Compound	Space group	Case	Method	Remark	Result	lab value
In2AsP	P-4m2	temperature: 300	Boltzmann equation in the hybrid HSE06	-	direction-averaged lattice thermal conductivity κ_lat at 300 K from the HSE06 phonon BTE 47.44 W/m-K; lattice thermal conductivity along the least conductive direction at 300 K (BTE, HSE06) 45.41 W/m-K; HSE06 Boltzmann-transport lattice thermal conductivity anisotropy (highest/lowest direction) at 300 K 1.07; mean ratio of phonon linewidth to phonon frequency at 300 K from the Boltzmann equation with HSE06 force constants 0.85 %	-
BaCa2 intermetallic	P-3m1, No. 164	-	r²SCAN	-	ρ 2.44 g/cm3; energy above the convex hull of competing phases 42 meV/atom; DOS(EF) 1.08 per eV per atom	-
CsBa2Ir intermetallic	Cmcm, No. 63	-	optB86b-vdW	-	ΔEf -0.03 eV/atom	-
Pt2Cu3 intermetallic	I4/mmm, No. 139	-	r²SCAN	-	atomic volume 13.0 Å³/atom	-
CaLu4Hf3N8 (calcium lutetium hafnium nitride)	R-3m, No. 166	-	r²SCAN	-	atomic volume 12.6 Å³/atom	-
Ti3N5 (titanium nitride)	P4/nmm, No. 129	-	r²SCAN	-	highest Γ-point phonon frequency without LO–TO splitting 2112 1/cm; wavenumber of the softest optical phonon 42 1/cm; r.m.s. frequency √⟨ω²⟩ of the vibrational modes 566 1/cm	-
VMo2Tc intermetallic	Fm-3m, No. 225	-	r²SCAN	-	ΔEf -0.11 eV/atom	-
CaGe (calcium germanide)	Cmcm, No. 63	-	r²SCAN	-	rigidity modulus 38 GPa; modulus of elasticity in tension 92 GPa	-
PbWSiN4	P63	-	r²SCAN	-	atomic volume 16.0 Å³/atom	-
Cu3CdO4 (copper cadmium oxide)	Pm-3n, No. 223	-	r2SCAN+U	-	net magnetization 0.00 μB/atom	-
K2ZnSnSe4	I-42m	-	r²SCAN	-	ΔEf -1.00 eV/atom	-
GaInMgP4Sn	I-4, No. 82	-	ensemble Monte Carlo (on r2SCAN's valleys corrected by HSE06)	-	drop in electron drift velocity from its peak to its value at twice the peak field 24 %; electron peak velocity v_peak 1.78 10⁷ cm/s; electric field to reach 90% of the maximum electron drift velocity 12 kV/cm; μe along the field (Monte Carlo) 2300 cm² V⁻¹ s⁻¹; electric field at peak electron drift velocity 17 kV/cm; average carrier energy for electrons under a 100 kV/cm applied field 0.438 eV	-
NiAs-type platinum monobismuthide	-	-	r2SCAN+rVV10	-	bulk elastic modulus 125 GPa	-
tetragonal AsFeMn	-	-	r²SCAN	-	atomic volume 14.6 Å³/atom	volume 14.00 Å³/atom (diffraction)
Zr6ON2	Pnnm	(011) surface	r²SCAN	-	γ_surf 1.93 J m-2	-
Po2Te3	C2/m, No. 12	-	r2SCAN+rVV10, from the Fermi surface	-	average plasma frequency 6.63 eV	-
MgCu2Ge (magnesium copper germanide)	Cmcm, No. 63	-	phonons alone in r2SCAN, at 300 K	-	electronic mean free path ℓ at T = 300 K calculated with r²SCAN 11.7 nm	-
Cd2GaSbS2	Cmc21	(010) surface	r2SCAN+rVV10	-	γ_surf 0.53 J m-2	-
BF3	P63/m	-	rev-vdW-DF2	-	net magnetization 0.00 μB/atom	-
V4W5O25	I-4	-	r2SCAN+U	-	ρ 5.97 g/cm3; energy above the convex hull of competing phases 112 meV/atom	-
MgSb2Se2Te2	R-3m, No. 166	-	vdW-DF-cx	-	net magnetization 0.00 μB/atom	-
Al2Ga4P4S3	Cmc2_1, No. 36	-	r2SCANh	without LO-TO splitting	highest optical phonon frequency at Γ 522 1/cm	-
Sc8N7 (scandium nitride)	P-3m1, No. 164	-	r²SCAN	the magnetic order is undecided	net magnetization 0.04 μB/atom	-
beta-silver iodide	P6_3mc, No. 186	-	HSE06	-	calculated bandgap 2.53 eV	band gap 2.8 eV
BaBr3Cl11W6	P31c, No. 159	-	HSE06	-	calculated Eg (direct) 4.27 eV; calculated fundamental gap including spin–orbit effects 3.99 eV	-
Sn2Ge (tin germanide)	P4_2/ncm, No. 138	-	r²SCAN	-	calculated bandgap 0.55 eV	-
2H-tungsten diselenide	-	start: r²SCAN, carriers: electrons	G₀W₀@r2SCAN, with spin-orbit coupling where it matters, averaged at 300 K, over all directions	-	⟨me*⟩ (G₀W₀) 0.53 mₑ	-
GaSe (gallium selenide)	Pnnm, No. 58	(110) slab	r²SCAN	-	VBM depth below vacuum 6.12 eV	GaSe (phase not stated): ionisation energy 5.4 eV
LiUN2 (lithium uranium nitride)	I4_1/amd, No. 141	-	r²SCAN	-	ρ 8.49 g/cm3; energy above the convex hull of competing phases -55 meV/atom; E_coh per atom 5.58 eV/atom	-
CsCu3S3 (cesium copper sulfide)	Pm-3n, No. 223	(211) slab	r²SCAN	-	E_vac − EF 4.64 eV	-
CaBeF4 (calcium fluoroberyllate)	I4_1/a, No. 88	temperature: 300	Boltzmann equation in PET-MAD, on a structure that the potential relaxed and DFT didn't	-	MLIP-BTE fraction of phonon thermal conductivity arising from intermode tunneling at 300 K 8.89 %; proportion of heat-carrying phonon scattering due to 4-phonon interactions at 300 K (Peierls-Boltzmann equation, machine-learning force field) 7.4 %; phonon mean free path at 50% cumulative lattice thermal conductivity at 300 K (BTE, machine-learning potential) 10.7 nm; phonon thermal conductivity along a at 300 K from the BTE with MLIP force constants 5.86 W/m-K; κL along b at 300 K (BTE, MLIP) 5.86 W/m-K; lattice thermal conductivity along the c axis at 300 K (BTE, MLIP) 3.72 W/m-K	-
HgRb2SiTe4	C2, No. 5	-	r2SCAN+rVV10	-	calculated Eg (direct) 1.69 eV	-